DFT results

Within DFT (PBEsol), orthorhombic InAl3As4 (Amm2, No. 38) is found to have a V/N of 24.1 Å3/atom. Within CHGNet 0.3.0 (machine-learned potential), SiO2 (P6222) is found to have a V/N of 14.1 Å3/atom. In the lab, it shows a volume of 13.23 Å³/atom (diffraction). trigonal Ga4N2PAs (P3m1, No. 156) ([0001] axis strained uniaxially by +0.75%) was studied in DFT (LDA), where its V/N equals 15.8 Å3/atom. In5GaAl2N6Sb2 (Pm) was studied in DFT (r2SCAN), where its V/N equals 17.2 Å3/atom.